- orthorhombic Ba$_{2}$SmInTe$_{5}$ (space group Cmc2$_{1}$, No. 36): revPBE+D3 energy of formation -1.31 eV/atom
- SrB4O7 (space group Pmn21): HSEsol calculated least direct gap 9.57 eV
- 1T-TiSe$_{2}$ (space group P-3m1, No. 164): PBE0, Reuss's bound, as under hydrostatic pressure bulk modulus 4 GPa
- rutile NiF$_{2}$: HSEsol Debye temperature 470 K; vs measured: Debye temperature 461.9 K (rutile, 300 K, from elastic constants, from Hill average sound velocities at room temperature, ultrasonic pulse)
- K2EuGeSe5 (space group P21/c): rev-vdW-DF2 energy of formation -1.06 eV/atom
- beta-NiS: BEEF-vdW, with its ensemble's spread energy of formation -0.32 eV/atom; vs measured: formation enthalpy -82 kJ/mol (millerite, 298.15 K)
- hexagonal Lu$_{5}$Si$_{3}$ (space group P6$_{3}$/mcm, No. 193): DFT-HSE06 volume 22.6 Å³/atom; vs measured: volume 22.35 Å³/atom (diffraction)
- tetragonal LaNiO$_{2}$ (space group P4/mmm, No. 123): HSEsol isotropic shear modulus 78.2 GPa, isotropic Young's modulus 203 GPa, isotropic Poisson's ratio 0.301, elastic constant C11 354 GPa, elastic constant C12 149 GPa, elastic constant C13 68.0 GPa